DFT results

At the MS-PBEl level, Mg2ZnAl (P6_3/mmc) shows a density of states within about 0.2 eV of the Fermi level of 0.332 states/eV per atom.
At the HSE06 level, SrLaVO4 (Fmm2) (remark: doubtful: it includes the strain energy of another functional's geometry) shows an energy relative to the Cmmm structure of 4.32 meV/atom.
At the MACE-MPA-0 (machine-learned potential) level, Ni2Ir4GaAl (P4/mmm) shows a volume of 13.3 Å³/atom.
According to GGA-PBEsol, Mo2Ir3Au3 (Pmmn) has a formation energy of 0.04 eV/atom.
According to GGA-PBEsol, Zr2NiSbP (P6_3/mmc) (+2.4% biaxial strain parallel to (0001)) has a volume of 18.3 Å³/atom.
According to r²SCAN, InPbSb (P63mc) (-3% biaxial strain in the (0001) plane) has a strain normal to the (0001) plane of 2.469 %.
According to r2SCAN+SOC, KFeF6 (R-3) (lattice fixed to that of KOsF6) has a largest spin moment on one atom of 2.525 μB and a largest orbital moment on one atom, in size of 0.002 μB.
According to r²SCAN, ScAgIn2 (P4/mmm) (P4/mmm configuration, 67% heteroatomic pairs) (remark: doubtful: the cells may differ in a second way, such as a distortion that only some of them made, so their differences needn't come from the stated change) has an energy relative to the Fm-3m order of -125.1 meV/atom.
At the GGA-PBEsol level, Mg3Be2Se2Te3 (Imm2) shows a shear modulus (Hill average) of 17.25 GPa, a Young's modulus (Hill average) of 46.31 GPa, a Poisson's ratio (Hill average) of 0.343, a longitudinal speed of sound in a polycrystal of 4.213 km/s and a transverse speed of sound in a polycrystal of 2.061 km/s.
At the SevenNet-l3i5 (machine-learned potential) level, NaSnTe2 (I4/mcm) shows a lowest optical phonon at the zone centre (negative if imaginary) of -44.85 cm⁻¹.
According to r²SCAN, Ba2CdSe2F2 (P-4m2) has an elastic constant C33 of 61.33 GPa, an elastic constant C44 of 31.25 GPa, a Poisson's ratio (Hill average) of 0.285, a longitudinal speed of sound in a polycrystal of 3.867 km/s, a transverse speed of sound in a polycrystal of 2.121 km/s and an elastic Debye temperature of 240.4 K.
At the rSCAN level, AgAlGeS4 (C2) (remark: doubtful: it includes the strain energy of another functional's geometry) shows a formation energy of -0.65 eV/atom.
At the WC level, Sr2Pd4As3Sb (P-4m2) shows a density of states within about 0.2 eV of the Fermi level of 0.517 states/eV per atom.
According to r²SCAN, RbKS5 (Cm) (lattice fixed to that of RbKSe5) has a calculated band gap of 1.61 eV.
At the GGA-PBEsol level, MnNi3Se2S2 (Cmm2) shows a formation energy of -0.49 eV/atom.
According to r²SCAN, V2MoC2 (Cmc21) (on the lattice of V2CrC2) has a mean distance to the nearest neighbour of 1.982 Å and a mean distance from the Mo site to its 4 nearest neighbours of 2.153 Å.
According to HSE06, V2PdCu (P4/mmm) (shear strain of +4.5% between the [001] and [110] directions) has a density of states within about 0.2 eV of the Fermi level of 0.602 states/eV per atom, a mean Fermi velocity of 4.207 10⁵ m/s, an energy relative to the unstrained cell of 9.460 meV/atom and a shear stress of 5.097 GPa.
At the PBEsol+SOC level, VFeNi2 (P4/mmm) (remark: doubtful) shows a net magnetic moment of 0.22 μB/atom.
At the r²SCAN level, In2AlN2As (P3m1) (-2% biaxial strain parallel to (0001)) shows a strain normal to the (0001) plane of 1.449 %.
At the GGA-PBE level, Nd3Fe3Ge7 (Amm2) shows a lattice constant a of 4.345 Å, a lattice constant b of 4.327 Å and a lattice constant c of 26.28 Å.
According to r²SCAN, Mg2PbCl6 (P-31m) (remark: doubtful) has a hole mass (harmonic mean over directions) of 1.203 m_e.
At the HSE06 level, BeCu2GeO4 (I-4) shows a volume of 10.3 Å³/atom.
According to DD-RSH-CAM, RbAuF6 (R-3) (+1% biaxial strain in the (0001) plane, other dimensions held) has a calculated band gap of 8.65 eV.
At the GGA-PBEsol level, Zr3TiSe8 (Cmmm) (+1.5% [010] uniaxial strain) shows an energy relative to the unstrained cell of 2.233 meV/atom and a uniaxial stress, positive in tension of 1.980 GPa.
At the GGA-PBEsol level, D03-ordered Fe3Al (-0.75% [110] uniaxial strain) shows a net magnetic moment of 1.44 μB/atom. Measurements on unstrained Fe3Al (Fm-3m) find a saturation moment per atom of 1.3 μB.
At the PET-OMat-S (machine-learned potential) level, Au4TeSeS6 (P1) (remark: doubtful: it relaxed to a cell whose proportions differ from the given one's by over 8%) shows a bulk modulus of 10 GPa.
According to HSE06, Ni6Au2Sn4BiSb (P1) has a calculated band gap of 0.00 eV.
At the r2SCAN+SOC level, Zr3Zn4Si2 (P-62m) shows a calculated band gap of 0.00 eV.
At the r²SCAN level, Y2ScInN (P4/mmm) shows a bulk modulus of 97 GPa.
According to HSE06, Chevrel-phase Mo3Te4 (+2% [0001] uniaxial strain) has an energy relative to the unstrained cell of 0.752 meV/atom and a uniaxial stress, positive in tension of 0.592 GPa.
According to r²SCAN, Sr3GeO (Pnma) (+0.75% biaxial strain in the (001) plane) has a lattice constant a of 7.219 Å, a lattice constant b of 10.20 Å, a lattice constant c of 7.107 Å, a density of 4.461 g/cm³, a mean distance to the nearest neighbour of 2.698 Å and a shortest distance from O to its first shell of neighbours of 2.570 Å. When Sr3GeO (Pnma) is measured, a = 7.133, b = 10.097, c = 7.145 Å (diffraction, on the paper's own axes).
At the r2SCAN+D3(BJ) level, VS2 (P-6m2) (lattice fixed to that of MoS2) shows a density of states within about 0.2 eV of the Fermi level of 0.133 states/eV per atom, a spin polarisation near the Fermi level of -65.89 % and a largest spin moment on one atom of 1.029 μB.